LDA predicts that the (100) surface of orthorhombic ZnGeN2 [Pna21] (5.4 Å film) has a CBM depth below vacuum of 4.24 eV.
PBEsol+D3(BJ) predicts that the (110) facet of tetragonal FH3Na4 [P4/mmm, #123] (11.8 Å thick film) has a CBM depth below vacuum of 0.80 eV.
HSE06@PBE predicts that a 2D sheet of monoclinic GaIn5Se6 [Cm, #8] (thickness 1 layer) (remark: doubtful) has a CBM depth below vacuum of 4.07 eV.
LAK predicts that the (001) facet of gamma-F2Sn (10.2 Å thick film) has a CBM depth below vacuum of 2.47 eV.
LDA predicts that the (110) surface of SnSiGe2 [I-42d] (6.3 Å film, hydrogen-capped) has a CBM depth below vacuum of 3.62 eV.
Measurements on LiNbO3 (R3c) find an electron affinity of 1.5 eV. r²SCAN gives the (11-20) surface of ferroelectric LiNbO3 [R3c] (7.7 Å film) a CBM depth below vacuum of 4.13 eV.
LDA predicts that the (11-20) facet of rhombohedral AlAsGaN [R3m, #160] (5.3 Å thick film) has a CBM depth below vacuum of 4.44 eV.
LDA gives the (110) facet of zincblende BP (11.3 Å thick film) a CBM depth below vacuum of 5.54 eV.
In experiments on GeSe (Pnma), the electron affinity is 4.27 eV (ionisation energy less the band gap). rev-vdW-DF2 predicts that a sheet of α-GeSe [Pnma] (4 layers) has a CBM depth below vacuum of 3.89 eV.
GGA-PBEsol predicts that the (001) facet of orthorhombic CsI3 [Pnma, #62] (5.2 Å thick film) has a CBM depth below vacuum of 4.08 eV.
PBE+D3(BJ) predicts that the (11-20) surface of In2BAs3 [P3m1] (4.1 Å film) has a CBM depth below vacuum of 3.81 eV.
GGA-PBEsol predicts that the (110) facet of orthorhombic GeO4Si [C2221, #20] (5.0 Å thick film) has a CBM depth below vacuum of 4.30 eV.